How well do first-principles methods describe C6H8CuIN2 (P21/c)?

Volume: calculated: r²SCAN+rVV10 10.83 Å³/atom | measured: 12.03 Å³/atom (293 K, diffraction); 11.53 Å³/atom (298 K, diffraction)